DFT results

PBE+D3(BJ) run on Mg3S5Zn2 in I4/mmm, No. 139 finished: formation energy = -1.2 eV/atom
HSE06+D3(BJ) run on AsBGaN in P-6m2, No. 187, P = 1 GPa finished: calculated band gap = 0.2 eV
PET-MAD-S 1.6 (machine-learned potential) run on cubic InN, (001) plane strained biaxially by -1.6% (remark: without LO-TO splitting) finished: highest zone-center phonon frequency = 479 cm-1; vs observed: InN (F-43m): highest zone-centre phonon = 457 cm⁻¹ (film, Raman scattering)
PBE run on Nb2O5 in Cmmm finished: calculated smallest direct gap = 2.237 eV; vs observed: Nb2O5 (orthorhombic, Pbam): band gap = 3.5 eV
PET-MAD-S 1.6 (machine-learned potential) run on HfN2Ta in P-6m2, No. 187, P = 2 GPa finished: volume = 11 Å³/atom
PBE run on fcc Au finished: volume = 18 Å³/atom; vs observed: volume = 16.88 Å³/atom (293 K, diffraction)
GFN1-xTB (tight binding) run on GeSi3 in P3m1, No. 156, +3% biaxial strain parallel to (0001), zero out-of-plane strain finished: hole mass (harmonic mean over directions) = 0.297 m_e, energy relative to the unstrained cell = 22.07 meV/atom, mean in-plane stress, positive in tension = 4.717 GPa
PBE run on MgO2Zn in P3m1, No. 156, P3m1-ordered, unlike-pair fraction 50% finished: energy relative to the P3m1 order with 33% unlike pairs = -2.435 meV/atom
rSCAN run on wurtzite AlN in P63mc, No. 186 finished: elastic constant C33 = 389.5 GPa, elastic constant C44 = 125.3 GPa, Poisson's ratio (Hill average) = 0.240, Vickers hardness (empirical estimate) = 20.36 GPa, longitudinal speed of sound in a polycrystal = 10.94 km/s, transverse speed of sound in a polycrystal = 6.402 km/s; vs observed: C33 = 395 GPa (hexagonal, single crystal, 298 K), C44 = 125 GPa (wurtzite, 298 K), Poisson's ratio = 0.238 (ceramic), Knoop hardness = 1230 kgf/mm², or 12.06 GPa (hexagonal, load 1 kgf), longitudinal speed of sound = 10500 m/s (ceramic), transverse speed of sound = 6333 m/s (wurtzite)
PBE+D3(BJ) run on Mo3NbS8 in Pmm2, No. 25 finished: volume = 17 Å³/atom
PBEsol run on zincblende SeZn in F-43m, No. 216, (001) plane strained biaxially by -3% finished: volume = 22 Å³/atom; vs observed: unstrained SeZn (F-43m): volume = 22.76 Å³/atom (diffraction)
PBEsol run on PdCo3 in R-3m finished: volume = 12 Å³/atom
PBE run on Au2In in P63/mmc, No. 194 finished: density of states within about 0.2 eV of the Fermi level = 0.247 states/eV per atom
PBE run on SSeSn5Te3 in I4mm, No. 107, +3% biaxial strain parallel to (110), zero out-of-plane strain finished: mean distance to the nearest neighbour = 2.909 Å, shortest distance from Se to its first shell of neighbours = 2.781 Å, longest distance from Se to its first shell of neighbours = 3.550 Å
PBE run on AlO8Sr4V in C2/m, No. 12 finished: lowest optical phonon at the zone centre (negative if imaginary) = -329.9 cm⁻¹
revPBE run on CrNi3 in I4/mmm, No. 139 (remark: not the ground state) finished: density of states within about 0.2 eV of the Fermi level = 0.948 states/eV per atom, mean Fermi velocity = 2.494 10⁵ m/s, spin polarisation near the Fermi level = 43.38 %, largest spin moment on one atom = 1.443 μB
r2SCAN run on CaCoNbO5 in C2/c finished: largest spin moment on one atom = 2.950 μB
r²SCAN+D3(BJ) run on CaCdCl4, sheet finished: electron affinity = 3.6 eV
AM05 run on La2LuO6Y in P3m1, No. 156, +1% strain along the [0001] axis, no transverse cell relaxation finished: hole mass (harmonic mean over directions) = 1.116 m_e
LDA run on Al2B2BaO7 in R32, No. 155 finished: mean electron effective mass = 0.54 m_e
PBEsol run on AgCrS2 in R3m, No. 160, (0001) plane strained biaxially by -1% finished: lattice constant a = 3.441 Å, lattice constant c = 20.16 Å, density = 5.399 g/cm³, mean distance to the nearest neighbour = 2.368 Å, shortest distance from Cr to its first shell of neighbours = 2.345 Å, longest distance from Cr to its first shell of neighbours = 2.397 Å; vs observed: unstrained AgCrS2 (R3m): a = 3.487 Å
rev-vdW-DF2 run on MoTe4W in P-6m2, No. 187, (0001) plane strained biaxially by -0.8% finished: volume = 25 Å³/atom
LDA run on monoclinic CoGe finished: density of states within about 0.2 eV of the Fermi level = 0.529 states/eV per atom
GFN1-xTB (tight binding) run on 4H-SiC in P63mc, +2.4% shear strain between [11-20] and [1-100] finished: energy relative to the unstrained cell = 2.778 meV/atom, shear stress = 3.283 GPa